1. 4H-silicon carbide, (11-20) biaxial strain, ε = +2%: DFT (PBEsol) V/N 10.7 Å^3/atom; vs measured: unstrained SiC (24-layer polytype, R3m): volume 10.37 Å³/atom (diffraction)
2. Mg2CdZn5O8 (R3m, #160), (0001) biaxial strain, ε = -0.75%: DFT (PBE) a 3.272 Å, c 65.68 Å, mass density 5.038 g/cm^3, mean NN distance 1.999 Å, shortest bond length from Mg to its first coordination sphere 1.984 Å, longest center-to-vertex distance in the Mg coordination polyhedron 2.005 Å